DFT results

K2NaBiO4 [I-4] by r²SCAN → distance to the next valence band 0.03 eV
Ca3Ni4Ge4 [Immm] by r²SCAN → states at the Fermi level 0.54 per eV per atom
Rb3CdF6 [P21/c] by r²SCAN → mean Bader charge (Rb) 0.91 e, mean Bader charge (Cd) 1.63 e, mean Bader charge (F) -0.73 e
YSnS [P4/nmm] by r²SCAN → interband ε2 (0.5 eV) 3.9, interband ε2 (0.75 eV) 2.0, interband ε2 (1 eV) 1.5, interband ε2 (1.25 eV) 2.9, interband ε2 (1.5 eV) 8.0, interband ε2 (2 eV) 4.0
nickel subsulfide (Ni3S2) [Cmcm] by HSE → calculated band gap 0.0 eV; vs measured: Ni3S2 (R32): band gap 0 eV (a metal, no gap)
Ba3Ga2Sn7 [P2/m] by r²SCAN → colour CIELAB (L*) 81, colour CIELAB (a*) 0.00, colour CIELAB (b*) 3, colour CIELAB (C*) 3
TlAgFeCl5 [C2/c] by r²SCAN+U+rVV10 shifted to the HSE06 gap → refractive index at 589 nm (at 8° from c) 1.59, refractive index at 589 nm (at 30° from a) 2.34, refractive index at 589 nm (nearly perpendicular to the ac plane) 2.46
V4W4Mo [I4/mmm] by r²SCAN → permittivity at 633 nm (ε1) -2.3, permittivity at 633 nm (ε2) 25
SrRh2Ga9 [P6/mmm] by r²SCAN → reflectance (450 nm) 64 %, reflectance (550 nm) 61 %, reflectance (633 nm) 65 %, reflectance (650 nm) 66 %
BaRh6Ga12 [R-3m] by r²SCAN → energy of formation -0.6 eV/atom
HfGa [I41/amd] by r²SCAN → absorption of a small sphere in water (400 to 700 nm) 17 μm²/μm³, absorption of a small sphere in water (700 to 1350 nm) 5.3 μm²/μm³
PuBr3-type dysprosium chloride by r²SCAN+rVV10 → hole density of states mass 2.1 m_e, effective density of valence states at 300 K 7.7e+19 per cm³, distance to the next valence band 0.18 eV
Co2PtSn4 [R-3m] by r²SCAN → mean Bader charge (Co) -0.37 e, mean Bader charge (Pt) -1.07 e, mean Bader charge (Sn) 0.45 e
Rb2Au(HF2)F4 [I4/mmm] by r²SCAN → distance to the next valence band 0.46 eV
LaPdIn4Ga2 [P4/mmm] by r²SCAN (remark: metallic, and in good metals electrons carry most of the heat) → bulk over shear modulus 2.29, longitudinal sound speed 3.90 km/s, transverse sound speed 2.05 km/s, mean sound speed 2.29 km/s, Debye temperature 241 K, minimum lattice thermal conductivity 0.55 W/(m K)
quadruple perovskite TmCu3Mn4O12 [Im-3] by r²SCAN+U → field gradient Vzz (Tm) 0.00 ×10²¹ V/m², field gradient Vzz (Cu) -8.98 ×10²¹ V/m², field gradient's asymmetry (Cu) 0.33, quadrupole coupling size (Cu) 47.8 MHz, highest NQR line (Cu) 24.3 MHz, field gradient Vzz (Mn) -1.42 ×10²¹ V/m²